Simulation summary

TiTe2, sheet by GGA-PBEsol (remark: without LO-TO splitting) -> top zone-centre optical mode 271 cm^-1
indium monosulfide (P-6m2) by LDA (remark: without LO-TO splitting) -> top zone-centre optical mode 299 cm^-1; vs observed: InS (Pnnm): highest zone-centre phonon = 317.6 cm⁻¹ (single crystal, 300 K, Raman scattering)
W2MoReS8 (tungsten molybdenum rhenium sulfide) (P-6m2) by GFN1-xTB (tight binding) (remark: doubtful: it relaxed to a cell whose proportions differ from the given one's by over 8%; without LO-TO splitting) -> top zone-centre optical mode 439 cm^-1
In2GaAs3 (indium gallium arsenide) (I-4m2) by r²SCAN (remark: without LO-TO splitting) -> top zone-centre optical mode 242 cm^-1
SrHfO3 (R3m) by GGA-PBEsol (remark: doubtful; without LO-TO splitting) -> top zone-centre optical mode 597 cm^-1
AlGaP2 (aluminum gallium phosphide) (P3m1) by GGA-PBE (remark: without LO-TO splitting) -> top zone-centre optical mode 435 cm^-1
barium germanate (Amm2) by MACE-MPA-0 (machine-learned potential) (remark: without LO-TO splitting) -> top zone-centre optical mode 691 cm^-1
TaW2 (Fmmm), +1.2% biaxial strain in the (001) plane by MACE-MPA-0 (machine-learned potential) (remark: without LO-TO splitting) -> top zone-centre optical mode 181 cm^-1
InGaN2 (indium gallium nitride) (R-3m), at p = 16 GPa by GFN1-xTB (tight binding) (remark: without LO-TO splitting) -> top zone-centre optical mode 418 cm^-1
CoPtNi2 intermetallic (Pmmm) by SevenNet-0 (machine-learned potential) (remark: without LO-TO splitting) -> top zone-centre optical mode 261 cm^-1
La2Mn3AuSi4 (lanthanum manganese gold silicide) (P-4m2) by PET-OMat-S (machine-learned potential) (remark: without LO-TO splitting) -> top zone-centre optical mode 340 cm^-1
GeS2Se2Sn, nanosheet, under an in-plane biaxial strain of -2.4% by GGA-PBEsol (remark: without LO-TO splitting) -> top zone-centre optical mode 362 cm^-1
Ga2In2Se3Te (P3m1) by SevenNet-0+D3(BJ) (machine-learned potential) (remark: without LO-TO splitting) -> top zone-centre optical mode 254 cm^-1
CdZnTe2 (cadmium zinc telluride) (R3m), -2% (0001) biaxial strain by PET-OMat-S (machine-learned potential) (remark: without LO-TO splitting) -> top zone-centre optical mode 168 cm^-1
diamond cubic Si (Fd-3m) by PET-OMat-S (machine-learned potential) (remark: without LO-TO splitting) -> top zone-centre optical mode 506 cm^-1; vs observed: highest zone-centre phonon = 520.2 cm⁻¹ (diamond, single crystal, 298 K, Raman scattering)
Co4SnP (cobalt tin phosphide) (P-6m2) by SevenNet-0 (machine-learned potential) (remark: without LO-TO splitting) -> top zone-centre optical mode 307 cm^-1